Within DFT-r2SCAN, Nb2O5 (C2) is found to have a theoretical min. direct gap of 2.65 eV and a theoretical SOC-corrected band gap of 2.21 eV. Experimentally, Nb2O5 (amorphous) has a band gap of 3.4 eV. Experimentally, Nb2O5 (orthorhombic, Pbam) has a band gap of 3.5 eV. Within DFT-HSE06, tetragonal KTaN2 (P4/nmm, No. 129) is found to have a theoretical min. direct gap of 1.04 eV and a theoretical SOC-corrected band gap of 0.93 eV. In the lab, KTaN2 (Pbca) shows a band gap of 2.5 eV (powder, diffuse reflectance). Within DFT-HSE06, monoclinic KTl2In3Se6 (C2/m, No. 12) is found to have a theoretical min. direct gap of 1.45 eV and a theoretical SOC-corrected band gap of 1.03 eV. Within DFT-HSE06, InAlN2 (Pna21) is found to have a theoretical min. direct gap of 2.81 eV and a theoretical SOC-corrected band gap of 2.81 eV. Experimentally, Al0.5In0.5N (alloy, wurtzite, P63mc) has an optical gap of 2.56 eV (film, sputtered on sapphire, degenerate n-type 10^20-10^21 cm-3, Burstein-Moss shifted). Within DFT-HSE06, monoclinic CdInO(OH)2F (Cm, No. 8) is found to have a theoretical min. direct gap of 2.81 eV. CuTcO4 (P3121) was studied in DFT-r2SCAN, where its theoretical min. direct gap equals 1.28 eV. rhombohedral CaSn(BO3)2 (R-3, No. 148) was studied in DFT-HSE06, where its theoretical min. direct gap equals 6.24 eV. CaPtMoO6 (P312) was studied in DFT-HSE06, where its theoretical min. direct gap equals 2.89 eV and its theoretical SOC-corrected band gap equals 2.51 eV. orthorhombic Ba6Ti5OS15 (C2221, No. 20) was studied in DFT-HSE06, where its theoretical min. direct gap equals 1.50 eV and its theoretical SOC-corrected band gap equals 1.49 eV. Within HSE06+D3, orthorhombic Rb2LiAlAs2 (Pmma, No. 51) is found to have a theoretical min. direct gap of 0.75 eV, a theoretical SOC-corrected band gap of 0.54 eV, a density of 3.57 g/cc and an energy relative to the most stable decomposition products of 188 meV atom⁻¹. Within DFT-HSE06, Ca2Nb2O7 (Fd-3m) is found to have a theoretical min. direct gap of 2.93 eV. Within HSE06+D3, chalcopyrite CuBTe2 is found to have a theoretical min. direct gap of 1.76 eV, a theoretical SOC-corrected band gap of 1.58 eV, a density of 6.61 g/cc and an energy relative to the most stable decomposition products of 114 meV atom⁻¹. monoclinic NaLiCdSnS4 (P2/c, No. 13) was studied in HSE06+D3, where its theoretical min. direct gap equals 2.27 eV, its theoretical SOC-corrected band gap equals 2.27 eV, its density equals 4.31 g/cc and its energy relative to the most stable decomposition products equals 11 meV atom⁻¹. Within DFT-HSE06, monoclinic double perovskite Sr2YNbO6 is found to have a theoretical min. direct gap of 4.92 eV and a theoretical SOC-corrected band gap of 4.89 eV. In the lab, it shows a band gap of 3.9 eV (powder, diffuse reflectance). Within DFT-HSE06, monoclinic ZnAlAsS (Cc, No. 9) is found to have a theoretical min. direct gap of 2.87 eV and a theoretical SOC-corrected band gap of 2.78 eV. cubic perovskite SrMnO3 was studied in DFT-HSE06, where its theoretical min. direct gap equals 1.94 eV. When SrMnO3 (4H hexagonal perovskite, P63/mmc) is measured, the band gap is 2.5 eV (film, UV-Vis transmission).